DFT results

According to PBEsol, Mg2GeO4 [Fd-3m] has a cell length a of 8.260 angstrom, a volumetric mass density of 4.366 g/cm^3, a mean nearest-neighbour distance of 1.868 angstrom, a min. O–1NN distance of 1.790 angstrom and a maximum first-shell O–neighbour separation r_max of 1.790 angstrom. Measurements on it find a = 8.255 Å (spinel) and a density of 4.389 g/cm³ (spinel, single crystal, 298 K). According to PBE, Y2Sc5BN8 [P3m1] (at p = 9 GPa) has a cell length a of 3.642 angstrom, a lattice parameter c of 18.77 angstrom, a volumetric mass density of 4.045 g/cm^3, a mean nearest-neighbour distance of 2.002 angstrom and a ⟨d_NN⟩ (Sc site, 4-fold coordination) of 2.101 angstrom. According to PBEsol, LaPb2TaO6 [C2/m] (-1.5% (001) biaxial strain) has a cell length a of 9.885 angstrom, a b of 5.803 angstrom, a lattice parameter c of 6.253 angstrom, a volumetric mass density of 9.116 g/cm^3, a mean nearest-neighbour distance of 2.117 angstrom and a min. O–1NN distance of 1.971 angstrom. At the r²SCAN level, CoPd3Ge2Si2 [Pm] (at p = 3 GPa) shows a cell length a of 5.592 angstrom, a b of 3.364 angstrom, a lattice parameter c of 6.090 angstrom, a volumetric mass density of 8.402 g/cm^3, a mean nearest-neighbour distance of 2.386 angstrom and a min. Si–1NN distance of 2.306 angstrom. At the PBE level, Pb2BiPS6 [C2/m] shows a cell length a of 11.48 angstrom, a b of 6.842 angstrom, a lattice parameter c of 7.072 angstrom, a volumetric mass density of 5.936 g/cm^3, a mean nearest-neighbour distance of 2.472 angstrom and a cell angle beta (conventional cell) of 121.5 °. At the r²SCAN level, Ga3Al3N4As2 [Pmm2] (uniaxial strain ∥ [010]: -1%) shows a cell length a of 3.422 angstrom, a b of 3.429 angstrom, a lattice parameter c of 14.41 angstrom, a volumetric mass density of 4.870 g/cm^3, a mean nearest-neighbour distance of 2.030 angstrom and a min. As–1NN distance of 2.333 angstrom. According to PBEsol, VRh3 [Pm-3m] has a cell length a of 3.755 angstrom, a volumetric mass density of 11.28 g/cm^3 and a mean nearest-neighbour distance of 2.655 angstrom. When VRh3 (Pm-3m) is measured, a = 3.795 Å (diffraction). At the PBE level, K2AuInI6 [P4/mmm] shows a cell length a of 5.920 angstrom, a lattice parameter c of 12.02 angstrom, a volumetric mass density of 4.540 g/cm^3 and a mean nearest-neighbour distance of 3.149 angstrom.